Ni20Zn3B6 (Fm-3m): calculated and measured properties

Lattice constant a: calculated: GGA-PBE 10.48 Å | measured: 10.555 Å (diffraction)
Volume: calculated: GGA-PBE 9.94 Å³/atom; r²SCAN 9.67 Å³/atom | measured: 10.14 Å³/atom (diffraction)